First-principles data

PW91 run on C4Ge4PbSi6Sn (Pm) finished: calculated band gap = 0.00 eV
HSEsol run on Al2GaN3 (Cm), zinc substitutional on gallium (site 2 of 2), 1 in every 6 substituted finished: calculated widest gap near the Fermi level = 3.762 eV, calculated gap between filled and empty levels = 0.000 eV [measured: Al2GaN3 (alloy, P63mc): band gap = 4.87 eV (film, optical transmittance and reflectance)]
DFT-PBE run on ordered Sr0.5Ca0.5Zr0.5Ti0.5O3 (I-4) finished: calculated band gap = 2.78 eV
SCAN run on MgC2 (I4/mmm), (001) surface, 11.2 Å film finished: electron affinity = 4.40 eV
DFT-PBE run on ordered Si0.5Ge0.5O2(100) surface (P-421m), slab thickness = 6.5 Å finished: mean distance to the nearest neighbour = 1.775 Å, distance between the film's outermost nuclei = 6.271 Å, shortest distance between two atoms = 1.714 Å
MACE-MPA-0 (machine-learned potential) run on SnPbSTe (R3m) finished: volume = 30.6 Å³ per atom
DFT-PBEsol run on Cu(001) surface (Fm-3m), slab thickness = 7.2 Å finished: density of states within about 0.2 eV of the Fermi level = 0.360 states/eV per atom
optB88-vdW run on AgCuPtZn(110) surface (Pmm2), slab thickness = 11.2 Å (remark: doubtful: it includes the strain energy of another functional's geometry) finished: surface energy = 1.16 J/m²